D019 Ti3Ga (space group P63/mmc), -0.75% uniaxial strain along [11-20] by PBEsol => strain energy 0.253 meV atom⁻¹, stress along the uniaxial loading direction (positive for tension) -0.893 GPa
cubic YTe (yttrium monotelluride) (space group F4̄3m, No. 216) by r2SCAN => mean atomic volume 40.1 Å³ per atom; vs experiment: YTe (Fm-3m): volume 28.30 Å³/atom (diffraction)
orthorhombic Ni₄PdPtFe₂ (space group Pmmm, No. 47), +2% (001) biaxial strain, out-of-plane dimension fixed by PBEsol => electronic DOS in a window of about ±0.2 eV centered on the Fermi energy 0.821 states/eV per atom, spin polarization around the Fermi energy -62.30 %, maximum spin magnetic moment on a single atom 3.031 μB, strain energy 13.25 meV atom⁻¹, average in-plane normal stress (+ tensile, − compressive) 8.700 GPa
monoclinic Mo₂WTaN₂ (space group P2₁/m, No. 11), ε_[100] = -1.5%, uniaxial by PBEsol => calculated band gap 0.00 eV
rhombohedral AlBiO₃ (space group R3c, No. 161) by PBE => calculated band gap 2.88 eV
SnSi7Ge8 (space group P-4m2) by B3LYP => calculated band gap 1.47 eV
KScO2 (space group I41/amd) by PBEsol => calculated band gap 2.58 eV
tetragonal La₂Si₃N₄O₃ (space group P4̄2₁m, No. 113) by PBE0 => calculated minimum direct band gap 5.408 eV
orthorhombic TiSi (titanium monosilicide) (space group Cmmm, No. 65), ε_[001] = -2.4%, uniaxial by WC => calculated band gap 0.00 eV; vs experiment: unstrained TiSi (Pnma): band gap 0 eV (metallic, no gap)
orthorhombic CeNO₄ (space group Cmcm, No. 63), ε_[100] = +3%, uniaxial by MACE-MPA-0 (machine-learned potential) => strain energy 1.362 meV atom⁻¹, stress along the uniaxial loading direction (positive for tension) 0.785 GPa
GeSi5 (space group I-4m2), at 2 GPa by PBEsol => mean atomic volume 20.0 Å³ per atom
L12 Pd₃Pt (space group Pm3̄m, No. 221), lattice parameters set to MnPd₃ values by PBE => electronic DOS in a window of about ±0.2 eV centered on the Fermi energy 1.950 states/eV per atom, mean magnitude of the group velocity on the Fermi surface 2.694 10⁵ m/s
NiAs-type BaO (space group P63/mmc), -0.5% biaxial strain in the (0001) plane by PBE => cell length a 3.793 angstrom, lattice parameter c 6.653 angstrom, density 6.144 g/cc, ⟨d_NN⟩ 2.750 angstrom, shortest Ba–X distance (X in the first shell) 2.750 angstrom, distance from Ba to its farthest first-shell neighbor 2.750 angstrom; vs experiment: unstrained BaO (rock salt, Fm-3m): density 5.992 g/cm³ (298 K, X-ray density)
rhombohedral Hf₅SiN₈ (space group R3̄m, No. 166), at 15 GPa by PBEsol => mean atomic volume 11.5 Å³ per atom
rhombohedral NbTaLi₂O₆ (space group R3, No. 146), strained +3.6% in shear between [0001] and [11̄00] by HSE06@PBE => calculated band gap 5.96 eV
trigonal FeInSeTe (space group P3m1, No. 156) by r2SCAN => net magnetization 0.70 μ_B/atom
rhombohedral ZrCdAu₆Se₆ (space group R3, No. 146), +1.5% (0001) biaxial strain, out-of-plane dimension fixed by HSE06 (remark: doubtful: the step to a band edge, which was taken from another method's bands, may not hold here) => calculated band gap 1.16 eV
Sc2GeSiO7 (space group Cm) by LDA => mean atomic volume 11.5 Å³ per atom
ordered AlSe₀.₅S₀.₅, 2D sheet, strained -1% along both in-plane axes by r2SCAN (remark: doubtful) => electron effective mass 0.55 mₑ
SnSi2C3 (space group Imm2) by PET-OMAD-S (machine-learned potential) => mean atomic volume 14.3 Å³ per atom
defect chalcopyrite CdGa2Se4 (space group I-4), -0.5% biaxial strain in the (001) plane by SevenNet-l3i5 (machine-learned potential) => mean atomic volume 27.1 Å³ per atom; vs experiment: unstrained CdGa2Se4 (I-4): volume 25.28 Å³/atom (diffraction)
hexagonal TiSiC₂ (space group P6₃mc, No. 186), lattice parameters set to HfSiC₂ values by PBE => calculated band gap 1.11 eV
trigonal Al₂NP (space group P3m1, No. 156), (0001) biaxial strain, ε = +1% by PBEsol+D3(BJ) => lowest zone-center optical phonon frequency (negative if imaginary) 139.9 cm^-1
hexagonal ordered Hf₀.₅Ti₀.₅N (space group P6̄m2, No. 187) by LAK (remark: doubtful: it includes the strain energy of another functional's geometry) => heat of formation -1.71 eV atom⁻¹